Calculated properties

BEEF-vdW run on Ag2PdO2 (space group Immm) finished: lattice constant a = 3.078 Å, lattice constant b = 4.639 Å, lattice constant c = 10.275 Å; vs experimental value: a = 3.008 Å (X-ray powder diffraction, on the paper's own axes)
optB88-vdW run on full-Heusler GaHfPd2 finished: lattice constant a = 6.418 Å
revPBE+D3 run on Pb3Zr5 (space group P6_3/mcm) finished: lattice constant a = 8.521 Å, lattice constant c = 5.761 Å; vs experimental value: a = 8.529, c = 5.864 Å (D8_8)
HSEsol run on 1:2 ordered perovskite barium magnesium tantalate finished: lattice constant a = 5.725 Å, lattice constant c = 7.037 Å; vs experimental value: a = 5.774, c = 7.095 Å (hexagonal perovskite, ceramic, 298 K)
HSEsol run on SbAs (antimony arsenide) (space group R3m) finished: lattice constant a = 4.017 Å, lattice constant c = 10.788 Å; vs experimental value: a = 4.066, c = 10.889 Å (single crystal, 295 K, single-crystal X-ray diffraction)
SCAN run on KSbSe2 (space group P-1) finished: lattice constant a = 6.494 Å, lattice constant b = 6.477 Å, lattice constant c = 12.499 Å, cell angle α = 98.61 degrees, cell angle β = 99.08 degrees, cell angle γ = 102.68 degrees
MS2 run on C54-titanium disilicide finished: lattice constant a = 4.780 Å, lattice constant b = 8.218 Å, lattice constant c = 8.508 Å; vs experimental value: a = 4.8, b = 8.27, c = 8.55 Å (quoted from Rosenkranz and Frommeyer, on the paper's own axes)
OFR2 run on Cu12Sb4S13 (space group I-43m) finished: lattice constant a = 10.228 Å; vs experimental value: a = 10.327 Å (tetrahedrite, 298 K, X-ray diffraction)
vdW-DF3-opt2 run on CdIn2S4 (cadmium indium sulfide) (space group Fd-3m) finished: lattice constant a = 10.922 Å; vs experimental value: a = 10.797 Å
r2SCAN+D3 run on pyrochlore La2Hf2O7 (space group Fd-3m) finished: lattice constant a = 10.748 Å; vs experimental value: a = 10.77 Å (pyrochlore)
PBE+D3 run on cubic strontium titanate (space group Pm-3m) finished: lattice constant a = 3.910 Å; vs experimental value: a = 3.907 Å (powder X-ray diffraction)
optB86b-vdW run on Sn3Sc5 (space group P6_3/mcm) finished: lattice constant a = 8.384 Å, lattice constant c = 6.038 Å; vs experimental value: a = 8.35, c = 6.055 Å (diffraction)
revPBE run on 1T-titanium diselenide (space group P-3m1) (remark: it relaxed far from the starting structure) finished: lattice constant a = 3.574 Å, lattice constant c = 9.089 Å; vs experimental value: a = 3.535, c = 6.004 Å (octahedral)
r2SCAN0 run on kyawthuite (BiSbO4) (space group C2/c) finished: lattice constant a = 11.991 Å, lattice constant b = 4.871 Å, lattice constant c = 5.460 Å, cell angle β = 104.71 degrees; vs experimental value: b = 4.889 Å (powder XRD, on the paper's own axes)
vdW-DF2 run on bixbyite In2O3 (space group Ia-3) finished: lattice constant a = 10.465 Å; vs experimental value: a = 10.09 Å (powder, X-ray diffraction)
revPBE run on defect pyrochlore silver antimonate finished: lattice constant a = 10.511 Å; vs experimental value: a = 10.27 Å (powder X-ray diffraction)